Computed values

compound & space group & system & measured & functional & volume [Å³ per atom] \\
\hline
ScInN$_2$ & C2/m & (001) biaxial strain, ε = +2% & - & PET-MAD-S 1.6+D3(BJ) (machine-learned potential) & 12.1 \\
Ti3O & P312 & - & Ti3O (P-31c): volume = 13.72 Å³/atom (diffraction) & MACE-MPA-0 (machine-learned potential) & 13.6 \\